DFT results

Compound  Symmetry  lab value  Theory  Elastic constant C33 [GPa]  Elastic constant C44 [GPa]  Elastic constant C66 [GPa]
3C-SiC  F-43m  C44 236 GPa  HSE06+D3  426  270  270
hcp Re  P63/mmc  C33 682.7 GPa (single crystal, 298 K), C44 161 GPa (hexagonal, single crystal, 298 K), C66 171.4 GPa (hexagonal, single crystal, 298 K)  DFT-PBE  668  155  172
Li2O  Fm-3m  C44 59 GPa (300 K, inelastic neutron scattering)  AM05  204  56.8  56.8
diaspore (AlO(OH))  -  -  revTPSS  250  91.9  122